DFT results

* ZnK4As2 (space group R-3m): SevenNet-0 (machine-learned potential) cell volume per atom 38 Å^3/atom [experimental value: volume 36.67 Å³/atom (293 K, diffraction)]
* ordered Cd0.75Hg0.25S (space group P-4m2): PET-OMAD-S (machine-learned potential) bulk modulus K 60 GPa
* TiHfSi (space group F-43m): PET-OMat-S (machine-learned potential) (remark: without LO-TO splitting) highest phonon wavenumber at q = 0 (without LO–TO splitting) 243 cm^-1
* vacancy-ordered double perovskite Rb2PtCl6 (space group Fm-3m): PET-MAD-S 1.6 (machine-learned potential) bulk modulus K 13 GPa
* rock-salt ScS, +1% (111) biaxial strain: PBEsol (remark: without LO-TO splitting) highest phonon wavenumber at q = 0 (without LO–TO splitting) 320 cm^-1
* BaO (space group P6_3/mmc): r2SCAN+D3(BJ) (remark: doubtful: it includes the strain energy of another functional's geometry) enthalpy of formation -2.7 eV atom⁻¹ [experimental value: BaO (Fm-3m): formation enthalpy -554 kJ/mol, or -2.87 eV/atom (298 K)]
* Sn2Pb (space group Fm-3m): PBEsol cell volume per atom 33 Å^3/atom
* cubic BAs (space group F-43m): PBE+D4 directional harmonic mean hole mass ⟨1/m_h*⟩⁻¹ 0.236 m_e
* TiMoC (space group I41md): PBEsol lowest zone-center optical phonon frequency (negative if imaginary) 182.3 cm^-1, basal-plane ρ_e-ph at room temperature 65.27 μΩ cm, ρ_c (phonon-limited, 300 K) 100.9 μΩ cm, electron-phonon coupling parameter 0.548, electronic mean free path ℓ at room temperature 2.162 nm
* NiRu2Ga3 (space group P-3m1): PBEsol density of states within about 0.4 eV of the Fermi energy 0.281 states/eV per atom, Voigt–Reuss–Hill shear modulus 89.30 GPa, Young's modulus E in the Hill approximation 234.8 GPa, highest Γ-point phonon frequency of the simulation cell 254.2 cm^-1, energy relative to the composition-weighted average of RuGa and NiGa in their Pm-3m forms -37.60 meV per atom, Voigt-Reuss-Hill Poisson ratio ν_VRH 0.315
* ordered In0.5Al0.5P (space group P3m1): PBE (remark: doubtful) electron effective mass m* 0.14 m_e
* MoAlC2 (space group P-6m2): PET-OMat-S (machine-learned potential) lowest zone-center optical phonon frequency (negative if imaginary) 206.2 cm^-1
* zinc-blende CdSe, (001) in-plane biaxial strain of +2.4%, no out-of-plane cell relaxation: PBEsol average nearest-neighbor distance 2.680 Å, minimum first-shell distance around Se 2.680 Å, distance from selenium to the furthest atom in its first coordination sphere 2.680 Å
* B2AsSb (space group R3m): PBEsol electron effective mass m* 0.30 m_e
* InAl2PAs2 (space group I-4m2), +1.5% biaxial strain in the (001) plane, other dimensions held: PBEsol average nearest-neighbor distance 2.482 Å, minimum first-shell distance around Al 2.436 Å, distance from aluminum to the furthest atom in its first coordination sphere 2.480 Å
* Ir3Zr (space group P6_3/mmc): PW91 density of states within about 0.2 eV of the Fermi energy 0.697 states/eV per atom